Computed values

r²SCAN+rVV10 gives CuAlPo2 (I-42d) a computed band gap E_g of 0.17 eV.
In the lab, CsAu(IO3)4 (C2) shows a band gap of 2.6 eV. HSE06 gives CsAu(IO3)4 (I-4) a computed band gap E_g of 3.34 eV.